KHCl2 (I4/mcm)
functional: DD-r2SCANH
calculated energy gap: 9.00 eV

FeCoGe4 (Cmmm)
functional: HSE06
calculated energy gap: 0.00 eV

ZnGa2GeN4 (Pmm2), at the lattice parameters of ZnGa2SnN4
functional: PBE0
calculated energy gap: 2.03 eV
experiment: unstrained ZnGa2GeN4 (alloy, P63mc): band gap = 3.02 eV

Ta3Al5 (Cmmm)
functional: WC
calculated energy gap: 0.00 eV

RaCd2Sb2 (P-3m1), under 6 GPa
functional: HSE06
calculated energy gap: 0.77 eV

chalcopyrite MgSiSb2
functional: HSE06
calculated energy gap: 1.49 eV

AgCdCl3 (C2/m)
functional: PBEsol+D3(BJ)
calculated energy gap: 1.85 eV

InSbS (P21/m), on the lattice of InAsS
functional: HSE06
calculated energy gap: 0.00 eV

KPtO6I (P312), -0.75% biaxial strain in the (11-20) plane
functional: HSE06
calculated energy gap: 3.91 eV

Ba2LaBiO6 (Fm-3m)
functional: HSE06
calculated energy gap: 3.93 eV
experiment: Ba2LaBiO6 (phase not stated): optical gap = 1.77 eV (powder, square-root (indirect-type) extrapolation, diffuse reflectance)

AgCs2AlF6 (Fm-3m)
functional: HSE06
calculated energy gap: 5.64 eV

K6Hg3O (C2/m)
functional: LDA
calculated energy gap: 0.00 eV

CdHgZn2S4 (P-42m), +1.8% shear strain between [110] and [001]
functional: LDA
calculated energy gap: 0.72 eV

ZrV3C4 (Pm-3m)
functional: WC
calculated energy gap: 0.00 eV

In3Al2P4Sb (R3m)
functional: HSE06
calculated energy gap: 0.29 eV

Ag2POF5 (Imm2)
functional: evGW0@r2SCAN
calculated energy gap: 5.59 eV